- Sr2RuPbO6 [P4/mmm]: MACE-MPA-0 (machine-learned potential) formation energy from the elements -1.8 eV per atom
- Ga2AlPAs2 [Cm]: vdW-DF-cx conduction-band effective mass 0.08 mₑ
- ZrHf2Nb2N5 [R3m]: r2SCAN+rVV10 mean density of states in a window of roughly ±0.2 eV centred on EF 0.348 states/eV per atom
- SnSiO4 [C2], +1.5% uniaxial strain along [010]: vdW-DF-C09 calculated smallest direct gap 2.969 eV
- Ga3P2As [I-4m2]: PBE formation energy from the elements -0.4 eV per atom
- WMoS2Se2 [P3m1], -0.75% biaxial strain in the (0001) plane: optB86b-vdW conduction-band effective mass 0.51 mₑ
- ZrSnHf2Si2O12 [C2]: PET-OMAD-S (machine-learned potential) volume per atom 20 A^3/atom
- NiCu2Zn [P4/mmm], +1.6% uniaxial strain along [110]: LDA volume per atom 11 A^3/atom; vs experimental value: unstrained NiCu2Zn (P4/mmm): volume = 12.01 Å³/atom (diffraction)
- GaN: PBEsol wavenumber of the lowest-lying optical phonon at the Brillouin zone centre (negative if imaginary) 136.6 cm-1
- TiSe2, sheet: LDA wavenumber of the lowest-lying optical phonon at the Brillouin zone centre (negative if imaginary) 136.3 cm-1
- TaVMoSi6 [P2], -2.4% biaxial strain in the (001) plane: r²SCAN mean density of states in a window of roughly ±0.2 eV centred on EF 0.318 states/eV per atom
- RuPd2NiSi4 [Pm], +2.4% uniaxial strain along [100]: PBEsol volume per atom 14 A^3/atom
- GeSi3 [P3m1], -3% biaxial strain in the (0001) plane: GFN1-xTB (tight binding) (remark: doubtful: the gap is so narrow that the bands may be inverted) conduction-band effective mass 0.43 mₑ
- K4PtNiH4 [P4/mmm]: PBE volume per atom 21 A^3/atom
- rutile HfO2 [P42/mnm]: PW91 (remark: doubtful: it includes the strain energy of another functional's geometry) formation energy from the elements -3.5 eV per atom; vs experimental value: HfO2 (monoclinic, P21/c): formation enthalpy = -1144.7 kJ/mol (298 K)
- Zr2Ti2Pt3Si5 [C2]: PBEsol volume per atom 16 A^3/atom
- K3LiO2 [Pn-3m]: r²SCAN conduction-band effective mass 0.45 mₑ
- La2LuAlO6 [Cm]: PBE formation energy from the elements -3.3 eV per atom
- In2BN3 [Cmc21]: PBEsol D_calc 6.898 g cm⁻³, average nearest-neighbour interatomic distance 1.779 angstrom, a 9.727 angstrom, lattice parameter b 5.587 angstrom, unit-cell edge length c 5.005 angstrom, mean distance d_avg of the 4 nearest atoms from the B site 1.611 angstrom
- GaP, -1% uniaxial strain along [110]: GW (G0W0 from PBE) calculated bandgap energy 2.0 eV; vs experimental value: GaP (F-43m): band gap = 2.25 eV (p-type)
- Ga4PSb3 [Pmm2]: PBEsol D_calc 5.349 g cm⁻³, average nearest-neighbour interatomic distance 2.505 angstrom, a 4.201 angstrom, lattice parameter b 8.416 angstrom, unit-cell edge length c 5.928 angstrom, mean distance d_avg of the 4 nearest atoms from the Ga site 2.576 angstrom
- MnSe [I-4m2], -1% biaxial strain in the (110) plane: SCAN calculated bandgap energy 1.6 eV; vs experimental value: unstrained MnSe (NaCl type, Fm-3m): band gap = 2.5 eV
- RhO2, sheet, +1% biaxial strain in its plane: PBE wavenumber of the lowest-lying optical phonon at the Brillouin zone centre (negative if imaginary) 433.9 cm-1
- InAl3 [Cmmm]: PBEsol a 5.991 angstrom, lattice parameter b 8.073 angstrom, unit-cell edge length c 3.092 angstrom, D_calc 4.347 g cm⁻³, average nearest-neighbour interatomic distance 2.951 angstrom